{"compound": "Cu2CoCrO4", "space_group": "C2/m", "system": "-1.2% biaxial strain in the (001) plane", "method": "HISS", "maximum spin magnetic moment on a single atom [Bohr magnetons]": 2.576, "energy difference ΔE with respect to the unstrained lattice [meV per atom]": 3.217, "direction-averaged in-plane stress σip (positive for tension) [GPa]": -4.236}
{"compound": "NiSnO3", "space_group": "R-3", "method": "PBEsol", "maximum spin magnetic moment on a single atom [Bohr magnetons]": 1.569}
{"compound": "CaReF6", "space_group": "R-3m", "system": "on the lattice of SrReF6", "method": "optB88-vdW", "maximum spin magnetic moment on a single atom [Bohr magnetons]": 2.491}
{"compound": "TiIrCoAl", "space_group": "F-43m", "system": "at 16 GPa", "method": "PBEsol+SOC", "maximum spin magnetic moment on a single atom [Bohr magnetons]": 0.868, "largest absolute orbital contribution to an atom's magnetic moment [Bohr magnetons]": 0.012}
{"compound": "Cs2MoOF5", "space_group": "I4mm", "system": "-3.6% biaxial strain in the (001) plane, other dimensions held", "method": "PBEsol0", "maximum spin magnetic moment on a single atom [Bohr magnetons]": 0.522, "energy difference ΔE with respect to the unstrained lattice [meV per atom]": 6.632, "direction-averaged in-plane stress σip (positive for tension) [GPa]": -1.574}
{"compound": "Mn2Cd2SSe3", "space_group": "R3m", "method": "HSE06", "remark": "not the ground state", "maximum spin magnetic moment on a single atom [Bohr magnetons]": 4.656}
{"compound": "NaFeI4", "space_group": "I-4", "method": "TASK", "remark": "not the ground state", "maximum spin magnetic moment on a single atom [Bohr magnetons]": 3.895}
{"compound": "HfVS2Se2", "space_group": "C2/m", "method": "HISS", "maximum spin magnetic moment on a single atom [Bohr magnetons]": 1.703}
{"compound": "Ni2GeO4", "space_group": "Fd-3m", "system": "+2% biaxial strain in the (001) plane", "method": "r2SCAN", "maximum spin magnetic moment on a single atom [Bohr magnetons]": 1.678, "energy difference ΔE with respect to the unstrained lattice [meV per atom]": 7.587, "direction-averaged in-plane stress σip (positive for tension) [GPa]": 5.955, "measured": "unstrained Ni2GeO4 (cubic, Fd-3m): ordered moment = 2.2 μB (for Ni, 4.2 K)"}
{"compound": "GdCuO2", "space_group": "P6_3/mmc", "system": "-3% biaxial strain in the (0001) plane, other dimensions held", "method": "PBEsol", "maximum spin magnetic moment on a single atom [Bohr magnetons]": 6.824, "direction-averaged in-plane stress σip (positive for tension) [GPa]": -8.481}
{"compound": "NiCN2", "space_group": "R-3m", "system": "-3% biaxial strain in the (0001) plane", "method": "r²SCAN+rVV10", "maximum spin magnetic moment on a single atom [Bohr magnetons]": 1.478, "energy difference ΔE with respect to the unstrained lattice [meV per atom]": 12.06, "direction-averaged in-plane stress σip (positive for tension) [GPa]": -6.931}
{"compound": "Na2Rh", "space_group": "Fm-3m", "method": "optB88-vdW", "maximum spin magnetic moment on a single atom [Bohr magnetons]": 0.727}
{"compound": "Bi2CrInO6", "space_group": "R3", "method": "AM05", "maximum spin magnetic moment on a single atom [Bohr magnetons]": 2.751}
{"compound": "MnGa2Se4", "space_group": "I-42m", "method": "r2SCAN", "maximum spin magnetic moment on a single atom [Bohr magnetons]": 4.398, "measured": "MnGa2Se4 (I-4): ordered moment = 4.8 μB (for Mn, neutron powder diffraction at 4.2 and 3 K)"}
{"compound": "MnZn3Te4", "space_group": "P-42m", "system": "-1.6% biaxial strain in the (110) plane", "method": "revM11", "maximum spin magnetic moment on a single atom [Bohr magnetons]": 4.525}
{"compound": "Cd2MnS3", "space_group": "P6_3mc", "system": "on the lattice of Cd2ZnS3", "method": "vdW-DF-cx", "maximum spin magnetic moment on a single atom [Bohr magnetons]": 4.605}
{"compound": "Sr2FeTaO6", "space_group": "Fm-3m", "method": "r2SCAN", "remark": "not the ground state", "maximum spin magnetic moment on a single atom [Bohr magnetons]": 4.077}
{"compound": "BeMn3S4", "space_group": "Cm", "method": "TASK", "maximum spin magnetic moment on a single atom [Bohr magnetons]": 4.236}
{"compound": "AlCrO2Cl2", "space_group": "Pmm2", "method": "r²SCAN+D3(BJ)+SOC", "maximum spin magnetic moment on a single atom [Bohr magnetons]": 2.886, "largest absolute orbital contribution to an atom's magnetic moment [Bohr magnetons]": 0.022}
{"compound": "VCdI4", "space_group": "C2/m", "method": "PBEsol+SOC", "maximum spin magnetic moment on a single atom [Bohr magnetons]": 2.590, "largest absolute orbital contribution to an atom's magnetic moment [Bohr magnetons]": 0.017}
{"compound": "VF3", "space_group": "Pm-3m", "method": "r²SCAN+SOC", "maximum spin magnetic moment on a single atom [Bohr magnetons]": 1.890, "largest absolute orbital contribution to an atom's magnetic moment [Bohr magnetons]": 0.049}
{"compound": "BaV2F6", "space_group": "P-31m", "method": "PBEsol+SOC", "remark": "not the ground state", "maximum spin magnetic moment on a single atom [Bohr magnetons]": 2.668, "largest absolute orbital contribution to an atom's magnetic moment [Bohr magnetons]": 0.044}
{"compound": "ScNiF6", "space_group": "R-3", "method": "r²SCAN+rVV10", "maximum spin magnetic moment on a single atom [Bohr magnetons]": 2.255}
{"compound": "RbIrF6", "space_group": "R-3m", "system": "on the lattice of KIrF6", "method": "r2SCAN", "maximum spin magnetic moment on a single atom [Bohr magnetons]": 1.062}
{"compound": "spinel MgV2O4", "space_group": "Fd-3m", "system": "-1.6% uniaxial strain along [001]", "method": "HSE06", "remark": "not the ground state", "maximum spin magnetic moment on a single atom [Bohr magnetons]": 1.865, "measured": "MgV2O4 (Fd-3m): ordered moment = 0.47 μB (for V, the component along c, at a low temperature, by neutron diffraction, on a single crystal)"}
{"compound": "NiSnF6", "space_group": "R-3", "system": "at 10 GPa", "method": "WC+U", "maximum spin magnetic moment on a single atom [Bohr magnetons]": 1.815}
{"compound": "hexagonal Gd2O3", "space_group": "P-3m1", "system": "-3.6% biaxial strain in the (10-10) plane", "method": "PBEsol", "maximum spin magnetic moment on a single atom [Bohr magnetons]": 6.838, "energy difference ΔE with respect to the unstrained lattice [meV per atom]": 16.82, "direction-averaged in-plane stress σip (positive for tension) [GPa]": -5.516}
{"compound": "CuNb2O6", "space_group": "P-1", "method": "PBEsol+SOC", "remark": "not the ground state", "maximum spin magnetic moment on a single atom [Bohr magnetons]": 0.585, "largest absolute orbital contribution to an atom's magnetic moment [Bohr magnetons]": 0.039}
{"compound": "CdMn2SnO6", "space_group": "R3", "method": "PBEsol+SOC", "maximum spin magnetic moment on a single atom [Bohr magnetons]": 4.325, "largest absolute orbital contribution to an atom's magnetic moment [Bohr magnetons]": 0.021}
{"compound": "VF2Cl2", "space_group": "P2/c", "system": "at 3 GPa", "method": "HISS", "maximum spin magnetic moment on a single atom [Bohr magnetons]": 0.887}
{"compound": "MnPtF6", "space_group": "R-3", "system": "+2% uniaxial strain along [11-20]", "method": "AM05", "maximum spin magnetic moment on a single atom [Bohr magnetons]": 4.450}
{"compound": "FeInF6", "space_group": "R-3", "method": "r²SCANh", "remark": "not the ground state", "maximum spin magnetic moment on a single atom [Bohr magnetons]": 4.260}